Computed values

## Zn3Ge in Pm-3m, no. 221
PET-OMAD-S (machine-learned potential) results
formation energy: 0.11 eV/atom

## ordered Mg0.2Cd0.8S in I-4m2, no. 119
LDA results
formation energy: -0.84 eV/atom

## Y2Rh3Ge in R-3m, no. 166
MS2 results
remark: doubtful: it includes the strain energy of another functional's geometry
formation energy: -0.90 eV/atom

## Sr2IrZn in Amm2, no. 38
HSE06 results
remark: doubtful: it includes the strain energy of another functional's geometry
formation energy: -0.23 eV/atom

## Mg3Zn2Te5 in I-4m2
HSE06 results
formation energy: -0.86 eV/atom

## Ba2BiI in R-3m, no. 166
r²SCAN results
formation energy: -1.65 eV/atom

## Ti4SbN2S in P-6m2, no. 187
r²SCAN results
formation energy: -1.47 eV/atom

## In2Al2N3P in Pmm2, no. 25
LDA results
formation energy: -0.66 eV/atom

## ScZrIr2 in Cmmm, no. 65
r²SCAN+SOC results
remark: doubtful: it includes the strain energy of another functional's geometry
formation energy: -1.02 eV/atom

## GaAlNP in P2221, no. 17
HSE06 results
remark: doubtful: it includes the strain energy of another functional's geometry
formation energy: -0.54 eV/atom

## ZnInGaSnN4 in Pm, no. 6
PBEsol results
formation energy: -0.11 eV/atom

## KInS in Cmcm
r²SCAN results
formation energy: -0.97 eV/atom

## cubic NiP2 in Pa-3
PBEsol results
formation energy: -0.48 eV/atom
measured: NiP2 (C2/c): formation enthalpy = -129 kJ/mol (powder, thermochemical tables)

## AgYAl4 in Immm, no. 71
WC results
remark: doubtful: it includes the strain energy of another functional's geometry
formation energy: -0.22 eV/atom

## Cd2SnSiSb4 in I-42m, no. 121
r²SCAN results
formation energy: 0.00 eV/atom

## Mo2TiC3 in I4/mmm, no. 139
LDA results
remark: doubtful: it includes the strain energy of another functional's geometry
formation energy: -0.32 eV/atom